At the HSE06 hybrid DFT level, AlInNi2O5 (space group No. 12) shows a calculated min. direct gap of 2.81 eV and a crystal density of 6.02 g/cm³.
At the r2SCAN+U level, CuMnO2 (space group Pnma) shows a cell volume per atom of 12 Å3/atom. In the lab, CuMnO2 (C2/m) shows a volume of 11.38 Å³/atom (diffraction).
According to r2SCAN meta-GGA, WMnN2 (space group No. 194) has a G-modulus of 137 GPa and an elastic modulus (E) of 353 GPa.
According to r2SCAN+rVV10, TaHfPd2Se6 (space group No. 12) has a crystal density of 7.46 g/cm³, a decomposition energy (negative if stable) of 70 meV per atom, a crystal binding energy relative to isolated atoms of 4.87 eV atom⁻¹ and a total DOS at the Fermi energy of 0.08 per eV per atom.
At the PET-MAD, harmonic, on a structure that the potential relaxed and DFT didn't level, Y2Ca2O5 (space group No. 166) shows a frequency of the softest zone-centre optic mode with a machine-learning interatomic potential (negative when imaginary) of 102 cm-1, a MLIP highest zone-center phonon frequency without the non-analytical correction of 535 cm-1, a lowest vibrational wavenumber among modes that double the unit cell (machine-learned force field, negative when imaginary) of 49 cm-1, a largest imaginary phonon frequency from a machine-learning potential (given as negative, 0 if none) of 0 cm-1, a highest phonon wavenumber calculated with a machine-learning force field of 620 cm-1 and a MLIP-predicted mean phonon wavenumber of 295 cm-1.
According to r2SCAN meta-GGA, InCo3Fe2 (space group No. 164) has a crystal density of 8.88 g/cm³, a decomposition energy (negative if stable) of 102 meV per atom, a crystal binding energy relative to isolated atoms of 4.37 eV atom⁻¹ and a total DOS at the Fermi energy of 0.27 per eV per atom.
According to r2SCAN+rVV10, InSbSe3 (space group No. 12) has a crystal density of 5.86 g/cm³ and a crystal binding energy relative to isolated atoms of 3.20 eV atom⁻¹. Measurements on InSbSe3 (α, orthorhombic) find a density of 6.07 g/cm³.
According to r2SCAN meta-GGA, NaCl-type yttrium arsenide has a formation energy per atom of -1.8 eV atom⁻¹. Measurements on YAs (Fm-3m) find a formation enthalpy of -324 kJ/mol, or -1.68 eV/atom (298 K, thermochemical tables).
At the r2SCAN+rVV10 level, Pd5Te4 (space group No. 13) shows a cell volume per atom of 22 Å3/atom.
According to HSE06+D3, GaCo2BiO5 (space group No. 63) has a calculated E_gap of 3.5 eV.
According to r2SCAN+U, Fe2AlVO6 (space group P1) has a K_0 of 194 GPa.
At the r2SCAN meta-GGA level, Ir3Ca (space group No. 7) shows a magnetic moment of 0.0 μB per atom.